(110) In2PdSc surface (C2/m), 4.5-Å-thick slab | r²SCAN+D3(BJ) (remark: doubtful: it includes the strain energy of another functional's geometry) | surface energy σ: 1.28 J/m2
(100) Si3C2Ge surface (Pmn2_1), 6.2-Å-thick slab | HSE06 | calculated electronic band gap: 0.73 eV
(110) Co5NbTi4 surface (P4/mmm), 8.2-Å-thick slab | PBEsol | mean NN distance: 2.431 angstrom | film thickness t from the outermost nuclear positions: 6.405 angstrom | minimum nearest-neighbour distance: 2.312 angstrom
(010) SnAuCa4N2 surface (Amm2), 3.5-Å-thick slab | r2SCAN (remark: doubtful: the cells may differ in a second way, such as a distortion that only some of them made, so their differences needn't come from the stated change) | surface energy σ: 0.89 J/m2
PbSnSTe (P21/m), (010) surface, 6.5 Å film | TASK | ionization potential: 4.37 eV
(010) Zn2MgSSe2 surface (Imm2), 10.0-Å-thick slab | HSE06 | EA: 3.41 eV
Ba2RuAlO6 (Fm-3m) | r²SCAN+SOC (remark: not the ground state) | net magnetization: 0.30 μB/atom
(110) CuPt2Co surface (P4/mmm), 7.6-Å-thick slab | HSE06 (remark: doubtful: it includes the strain energy of another functional's geometry) | surface energy σ: 1.80 J/m2
Sc2Se3 (P2_1/m) | HSE06 | minimum nearest-neighbour distance: 2.595 angstrom
(010) Pd2Mg surface (Pnma), 8.2-Å-thick slab | PBEsol | surface energy σ: 1.53 J/m2
(100) Cu2CaGeSe4 surface (I-42m), 6.1-Å-thick slab | LDA | ionization potential: 4.81 eV
β-WSi2, Sc dopant on a W site, sublattice concentration 1/9 | r2SCAN | unit-cell parameter a: 4.646 angstrom | unit cell dimension c: 6.540 angstrom | mean dopant–neighbour distance over the 10 closest atoms: 2.651 angstrom | relative variation of the volume per atom: 1.725 %
(11-20) Bi2Sn2Cu3Au surface (P3m1), 6.4-Å-thick slab | EV93 (remark: doubtful) | average DOS within approximately ±0.2 eV of the Fermi level: 0.455 states/eV per atom
LaYAsSb (R3m) | PBEsol | average DOS within approximately ±0.2 eV of the Fermi level: 0.159 states/eV per atom | mean Fermi velocity ⟨v_F⟩: 5.761 10⁵ m/s
AgRh3Sr2Sb4 (P-4m2), Ru dopant on a Rh site (4-fold site), x_Ru = 16.7% | mBEEF (remark: doubtful) | net μ_spin per cell: 1.105 μ_B
Sn2Pd5 (C2/c), Bi dopant on a Sn site, sublattice concentration 1/8 | rev-vdW-DF2 | average DOS within approximately ±0.4 eV of the Fermi level: 0.414 states/eV per atom
BaGeAs2 (I-42d), (110) surface, 10.5 Å film | PBEsol | ionization potential: 4.07 eV
WBa3O6 (C2/m), Rb dopant on a Ba site (5-fold site), sublattice concentration 1/12 | PBEsol (remark: doubtful: the moment doesn't fit the electron count, so bands are partly filled on this k-mesh) | net μ_spin per cell: 0.555 μ_B | largest local spin magnetic moment μ_spin: 0.061 μ_B
L10 PtNi (P4/mmm), Nb dopant on a Ni site, sublattice concentration 1/16 | PBEsol | unit-cell parameter a: 2.688 angstrom | unit cell dimension c: 3.607 angstrom | mean dopant–neighbour distance over the 12 closest atoms: 2.665 angstrom | relative variation of the volume per atom: 1.485 %
PdZn8 (I4/mmm), (110) surface, 11.5 Å film | LDA | average DOS within approximately ±0.2 eV of the Fermi level: 0.309 states/eV per atom
LiSO3F (C2/m) | r²SCAN+rVV10 | volume per atom: 12.2 Å3/atom; vs experiment: volume 13.50 Å³/atom (diffraction)
(010) NiCa2 surface (Pnma), 7.9-Å-thick slab | HSE12s | calculated electronic band gap: 0.00 eV
InSnS2Br (P2_1/m) | WC | conduction-band effective mass: 0.47 m₀
VSe2, I dopant on a Se site in a sheet, sublattice concentration 1/24 | LDA (remark: doubtful) | work function Φ: 5.51 eV